First-principles data

Q: What does r2SCAN+rVV10 give for LaAsSe (Pnma)?
A: The cell volume per atom is 25 A^3/atom.

Q: What does r²SCAN give for CsF6LiTl2 (F-43m, No. 216)?
A: The cell volume per atom is 16 A^3/atom.

Task: estimate the r²SCAN result for Cu2Li2NiZn (C2/m, No. 12).
Answer: cell volume per atom 13 A^3/atom

Task: estimate the r²SCAN result for Cr4SSe3 (P2, No. 3).
Answer: cell volume per atom 19 A^3/atom

Task: estimate the r²SCAN result for Cu5Ni2O8 (Immm, No. 71).
Answer: cell volume per atom 12 A^3/atom

Q: What does r²SCAN give for lepidocrocite (ferric oxyhydroxide) (Cmcm, No. 63)?
A: The cell volume per atom is 9 A^3/atom.
In the lab, it shows a volume of 9.26 Å³/atom (diffraction).

Task: estimate the r²SCAN result for CdO3Tc (Pnma, No. 62).
Answer: cell volume per atom 11 A^3/atom

Q: What does r²SCAN give for Rb2CaH4 (I4/mmm)?
A: The cell volume per atom is 21 A^3/atom.
Experimentally, it has a volume of 21.43 Å³/atom (diffraction).